cubic Laves phase GdAl2
functional: HSE06
elastic stiffness coefficient c33: 177 GPa
elastic stiffness coefficient c44: 62.8 GPa
elastic stiffness coefficient c66: 62.8 GPa
experiment: C44 = 64.61 GPa (4 K, measured elastic constants)

hexagonal iron monogermanide (space group #191)
functional: MACE-MPA-0 (a learned potential that was trained on PBE), at its own relaxed structure and not DFT's
mean atomic volume: 14 Å³/atom
experiment: FeGe (P213): volume = 12.89 Å³/atom (diffraction)